| Crystal | Symmetry | System | experimental value | Method | Result |
|---|---|---|---|---|---|
| Te2 W1 | - | 2D sheet, two monolayers in the same orientation, tellurium above tellurium | - | rev-vdW-DF2 | length of lattice vector a 3.535 angstrom; avg. NN distance r$_{NN}$ 2.733 angstrom; thickness d from the bottommost to the topmost atom 11.51 angstrom; interlayer separation d (center to center) 7.871 angstrom |
| tetragonal Ag2 Al1 Ga1 Se4 | I-4 | - | - | GGA-PBEsol | length of lattice vector a 5.914 angstrom; unit-cell edge length c 11.06 angstrom; theoretical density 5.393 g/cm3; avg. NN distance r$_{NN}$ 2.458 angstrom; Se–neighbour distance averaged over the 4 closest atoms 2.510 angstrom |
| hexagonal B2 Dy1 Ir3 | P6/mmm | - | - | GGA-PBEsol | length of lattice vector a 5.442 angstrom; unit-cell edge length c 3.087 angstrom; theoretical density 15.96 g/cm3; avg. NN distance r$_{NN}$ 2.350 angstrom; Dy–neighbour distance averaged over the 20 closest atoms 3.128 angstrom |
| Ga1 S1 | - | 2D sheet, two monolayers in the same orientation, sulfur above sulfur | - | PBE+D3(BJ) | length of lattice vector a 3.584 angstrom; avg. NN distance r$_{NN}$ 2.341 angstrom; thickness d from the bottommost to the topmost atom 12.94 angstrom; interlayer separation d (center to center) 8.302 angstrom |
| Ge2 S5 Sb1 Sc1 | - | 2D sheet, bilayer, 0° twist, S atop Sc | - | r²SCAN+rVV10 | length of lattice vector a 3.803 angstrom; avg. NN distance r$_{NN}$ 2.625 angstrom; thickness d from the bottommost to the topmost atom 27.80 angstrom; interlayer separation d (center to center) 15.41 angstrom |
| Pt3Sb | I4/mmm | - | a = 3.94, c = 16.96 Å (D023) | GGA-PBE | length of lattice vector a 3.987 angstrom; unit-cell edge length c 17.32 angstrom; theoretical density 17.06 g/cm3; avg. NN distance r$_{NN}$ 2.806 angstrom; Sb–neighbour distance averaged over the 12 closest atoms 2.912 angstrom |
| cubic BaF2 | Fm-3m | - | a = 6.196 Å (fluorite, 298 K), density = 4.89 g/cm³ (printed as specific gravity) | GGA-PBE | length of lattice vector a 6.269 angstrom; theoretical density 4.727 g/cm3; avg. NN distance r$_{NN}$ 2.715 angstrom; Ba–neighbour distance averaged over the 8 closest atoms 2.715 angstrom |
| Br1 N1 Zr1 | - | 2D sheet, bilayer, one layer rotated by 180°, Br directly above Br | - | PBE+D3(BJ) | length of lattice vector a 3.626 angstrom; avg. NN distance r$_{NN}$ 2.386 angstrom; thickness d from the bottommost to the topmost atom 16.77 angstrom; interlayer separation d (center to center) 10.21 angstrom |
| monoclinic N3 Nb2 Ta1 | Cm | - | - | GGA-PBE | length of lattice vector a 7.720 angstrom; length of lattice vector b 2.957 angstrom; unit-cell edge length c 5.880 angstrom; theoretical density 10.35 g/cm3; avg. NN distance r$_{NN}$ 2.230 angstrom; angle β between the conventional lattice vectors a and c 102.1 ° |
| Hf1 S1 Te1 | - | 2D sheet, bilayer, one layer rotated by 180°, Te directly above Te | - | PBE+D3(BJ) | length of lattice vector a 3.749 angstrom; avg. NN distance r$_{NN}$ 2.653 angstrom; thickness d from the bottommost to the topmost atom 9.557 angstrom; interlayer separation d (center to center) 6.325 angstrom |
| Bi1 Ge1 Sb1 Te4 | - | 2D sheet, bilayer, one layer rotated by 180°, Te directly above Ge | - | rev-vdW-DF2 | length of lattice vector a 4.280 angstrom; avg. NN distance r$_{NN}$ 3.004 angstrom; thickness d from the bottommost to the topmost atom 25.41 angstrom; interlayer separation d (center to center) 14.20 angstrom |
| Bi2Se3 | - | sheet | - | PBE+D3(BJ) | length of lattice vector a 4.117 angstrom; avg. NN distance r$_{NN}$ 2.899 angstrom; thickness d from the bottommost to the topmost atom 7.045 angstrom |
| orthorhombic Al1 Ga1 P2 | Pmc2$_{1}$ | - | - | DFT-LDA | length of lattice vector a 3.824 angstrom; length of lattice vector b 6.616 angstrom; unit-cell edge length c 6.294 angstrom; theoretical density 3.309 g/cm3; avg. NN distance r$_{NN}$ 2.341 angstrom; Ga–neighbour distance averaged over the 4 closest atoms 2.342 angstrom |
| Te2 V1 | - | 2D sheet, 2L, θ = 0°, Te-over-hollow registry | - | rev-vdW-DF2 | length of lattice vector a 3.580 angstrom; avg. NN distance r$_{NN}$ 2.703 angstrom; thickness d from the bottommost to the topmost atom 10.28 angstrom; interlayer separation d (center to center) 6.778 angstrom |
| tetragonal Hf1 O3 Pb1 | P4mm | - | - | GGA-PBEsol | length of lattice vector a 4.097 angstrom; unit-cell edge length c 4.172 angstrom; theoretical density 10.28 g/cm3; avg. NN distance r$_{NN}$ 2.134 angstrom; Hf–neighbour distance averaged over the 6 closest atoms 2.071 angstrom |
| chalcopyrite ZnGeP2 | I-42d | - | a = 5.465, c = 10.709 Å (single crystal, as-grown, stoichiometric melt, X-ray diffraction), density = 4.18 g/cm³ (chalcopyrite, 298 K, X-ray) | GGA-PBEsol | length of lattice vector a 5.420 angstrom; unit-cell edge length c 10.70 angstrom; theoretical density 4.225 g/cm3; avg. NN distance r$_{NN}$ 2.334 angstrom; P–neighbour distance averaged over the 4 closest atoms 2.337 angstrom |
| orthorhombic SiS$_{2}$ | - | - | a = 5.564 Å (structure determination, on the paper's own axes), density = 2.02 g/cm³ (orthorhombic) | r²SCAN+D3(BJ) | length of lattice vector a 5.489 angstrom; length of lattice vector b 9.575 angstrom; unit-cell edge length c 5.512 angstrom; theoretical density 2.114 g/cm3; avg. NN distance r$_{NN}$ 2.128 angstrom; S–neighbour distance averaged over the 2 closest atoms 2.128 angstrom |
| monoclinic As1 In6 P5 | Cm | - | - | GGA-PBEsol | length of lattice vector a 7.235 angstrom; length of lattice vector b 12.53 angstrom; unit-cell edge length c 7.235 angstrom; theoretical density 4.932 g/cm3; avg. NN distance r$_{NN}$ 2.549 angstrom; angle β between the conventional lattice vectors a and c 109.5 ° |
| Pt3 Se4 Te2 | - | 2D sheet, bilayer, one layer rotated by 180°, Se directly above Te | - | PBE+D3(BJ) | length of lattice vector a 3.860 angstrom; avg. NN distance r$_{NN}$ 2.580 angstrom; thickness d from the bottommost to the topmost atom 27.53 angstrom; interlayer separation d (center to center) 14.98 angstrom |
| Bi1 Sb1 Se1 Te2 | - | 2D sheet, bilayer, 0° twist, Te atop Sb | - | r²SCAN+D3(BJ) | length of lattice vector a 4.235 angstrom; avg. NN distance r$_{NN}$ 3.010 angstrom; thickness d from the bottommost to the topmost atom 17.57 angstrom; interlayer separation d (center to center) 10.42 angstrom |
| Ti2CoCu | P4/nmm | - | - | GGA-PBE | length of lattice vector a 3.053 angstrom; unit-cell edge length c 12.01 angstrom; theoretical density 6.475 g/cm3; avg. NN distance r$_{NN}$ 2.565 angstrom; Co–neighbour distance averaged over the 14 closest atoms 2.762 angstrom |
| cubic N1 Sc1 | Fm-3m | - | a = 4.5 Å (rock salt), density = 4.21 g/cm³ (cubic, theoretical density) | DFT-LDA | length of lattice vector a 4.436 angstrom; theoretical density 4.488 g/cm3; avg. NN distance r$_{NN}$ 2.218 angstrom; Sc–neighbour distance averaged over the 6 closest atoms 2.218 angstrom |
| S1 Se1 Ti1 | - | 2D sheet, bilayer, 0° twist, S atop Ti | - | PBE+D3(BJ) | length of lattice vector a 3.421 angstrom; avg. NN distance r$_{NN}$ 2.454 angstrom; thickness d from the bottommost to the topmost atom 9.001 angstrom; interlayer separation d (center to center) 6.002 angstrom |
| Bi2 S3 | - | 2D sheet, two monolayers in the same orientation, sulfur above sulfur | - | PBE+D3(BJ) | length of lattice vector a 3.992 angstrom; avg. NN distance r$_{NN}$ 2.775 angstrom; thickness d from the bottommost to the topmost atom 16.76 angstrom; interlayer separation d (center to center) 10.12 angstrom |